Simulation summary

| Crystal | Space group | System | experiment | Method | Remark | top zone-centre optical mode [cm^-1] |
|---|---|---|---|---|---|---|
| tetragonal KNaS | No. 129 | - | - | GGA-PBEsol | without LO-TO splitting | 207 |
| hexagonal TiO | No. 189 | under biaxial strain of +4.5% in the (0001) plane, other dimensions fixed | - | GFN1-xTB (tight binding) | without LO-TO splitting | 399 |
| tetragonal ordered Hf0.5Ti0.5Au | No. 99 | at 7.5 gigapascals | - | PET-OMat-S (machine-learned potential) | without LO-TO splitting | 261 |
| phenacite-type Ge3N4 | - | +1.2% shear, axes [1-100] and [11-20] | unstrained Ge3N4 (Fd-3m): highest zone-centre phonon 854 cm⁻¹ (polycrystal, Raman) | GGA-PBEsol | without LO-TO splitting | 890 |